With LAK, we obtain for barium indium oxide [#46] (under uniaxial strain of +2% in the [100] direction) a calculated minimum direct band gap of 1.562 eV. When Ba2In2O5 (Ima2) is measured, the optical gap is 2.94 eV (at an unstated temperature, by diffuse reflectance spectroscopy, on a polycrystal).

Calculations on SrAs2O6 [#162] (at 4 gigapascals) with PBE yield a calculated minimum direct band gap of 4.354 eV.

With HSE03, we obtain for strontium zirconium titanium oxide (Sr2ZrTiO6) [#225] a calculated minimum direct band gap of 3.730 eV.

Calculations on Ga4SeS3 [P3m1] (+1.5% biaxial strain in the (0001) plane) with HSE06@PBE yield a calculated minimum direct band gap of 1.852 eV.

With HSE06, we obtain for Sn2Ge2Se3Te [#6] a calculated minimum direct band gap of 0.979 eV.

Calculations on lanthanum yttriate [#156] with GW (G₀W₀@PBE) yield a calculated minimum direct band gap of 6.124 eV.

With HSE06@PBE, we obtain for GeSi3O8 [#150] ((0001) in-plane biaxial strain of +1%) a calculated minimum direct band gap of 6.468 eV.

Calculations on scandium indium nitride (ScInN2) [#6] (under uniaxial strain of +3% in the [100] direction) with SCAN yield a calculated minimum direct band gap of 1.947 eV.

With r²SCAN+D3(BJ), we obtain for kesterite-type copper zinc silicon selenide a calculated minimum direct band gap of 1.131 eV. In experiments on Cu2ZnSiSe4 (wurtz-stannite, Pmn21), the smallest direct gap is 2.35 eV (300 K).

Calculations on rutile SnO2 [P42/mnm] with PBE0@PBE yield a calculated minimum direct band gap of 3.701 eV. Experiment gives it a band gap of 3.5 eV (rutile).

Calculations on Mg2Cd4S3Se3 [P3m1] (at 2 GPa) with HSE06@PBE yield a calculated minimum direct band gap of 1.938 eV.

Calculations on a sheet of CdI2 with HSE06 yield a calculated minimum direct band gap of 3.801 eV.

With PBEsol0, we obtain for 2H-tungsten(IV) selenide (at 1.5 gigapascals) a calculated minimum direct band gap of 2.920 eV. When WSe2 (P63/mmc) is measured, the smallest direct gap is 1.69 eV (as the energy of the A exciton, extrapolated to 0 K, by reflectance contrast spectroscopy, on a flake 20 nm thick).

With HSEsol, we obtain for ZrSiO4 [P-421m] a calculated minimum direct band gap of 4.307 eV.

With HSE06@PBE, we obtain for Al3P2As [#21] ((001) in-plane biaxial strain of +2.4%) a calculated minimum direct band gap of 1.925 eV.

With PBEsol, we obtain for silver copper chloride (AgCuCl2) [#160] (at 1.5 gigapascals) a calculated minimum direct band gap of 0.618 eV.

Calculations on Sn2HfZrO6 [R3m] (at 6 GPa) with HSE06@PBE yield a calculated minimum direct band gap of 3.588 eV.

With GW (G₀W₀@PBE), we obtain for SnCsCl2Br perovskite [#123] a calculated minimum direct band gap of 1.272 eV. Measurements on SnCsCl2Br (alloy, Pm-3m) find a band gap of 2.42 eV (diffuse reflectance).

Calculations on indium aluminum phosphide (InAlP2) [#156] ((11-20) in-plane biaxial strain of +1%) with PBE+D3(BJ) yield a calculated minimum direct band gap of 1.446 eV. When In0.5Al0.5P (zincblende random alloy, F-43m) is measured, the smallest direct gap is 2.6 eV (film, low-temperature optical absorption).

With HSE06@PBE, we obtain for elpasolite dipotassium sodium aluminum hexafluoride (-2.25% biaxial strain in (111), no Poisson relaxation) a calculated minimum direct band gap of 9.710 eV.

Calculations on a 2D sheet of molybdenum(IV) telluride with HSE06 yield a calculated minimum direct band gap of 1.740 eV.

With PBE, we obtain for potassium platinum carbide (K2PtC2) [#164] a calculated minimum direct band gap of 0.952 eV.

Calculations on cadmium zinc telluride (Cd2ZnTe3) [#119] with LDA yield a calculated minimum direct band gap of 0.446 eV.

Calculations on TiHfSiGeO8 [#44] (at the lattice parameters of HfSnSiGeO8) with PBEsol yield a calculated minimum direct band gap of 1.253 eV.

Calculations on CaCdI4 [C2/m] with HSEsol yield a calculated minimum direct band gap of 3.321 eV.

Calculations on gamma-gallium monoselenide ((0001) in-plane biaxial strain of -1%) with PBE0@PBE (remark: doubtful: the step to a band edge, which was taken from another method's bands, may not hold here) yield a calculated minimum direct band gap of 2.280 eV. In the lab, unstrained GaSe (R3m) shows a band gap of 2.01 eV (295 K, photoluminescence peak).

With PBE0@PBE, we obtain for magnesium zirconium nitride (Mg4ZrN4) [#215] ((001) in-plane biaxial strain of +1.5%) a calculated minimum direct band gap of 4.394 eV.

With GLLB-SC, we obtain for gallium aluminum phosphide (Ga2AlP3) [#156] a calculated minimum direct band gap of 2.965 eV.

With GW (G₀W₀@PBE), we obtain for PbTiO3 [Amm2] (+1% biaxial strain in the (001) plane) a calculated minimum direct band gap of 4.267 eV.

With WC, we obtain for a 2D sheet of PtSSe a calculated minimum direct band gap of 1.566 eV.

Calculations on GaAlN2 [P3m1] (+1% biaxial strain in the (0001) plane) with HSE06@PBE yield a calculated minimum direct band gap of 4.104 eV.

Calculations on SnSiO4 [Cc] (-1.5% uniaxial strain along [100], other dimensions held) with HSE06@PBE yield a calculated minimum direct band gap of 4.659 eV.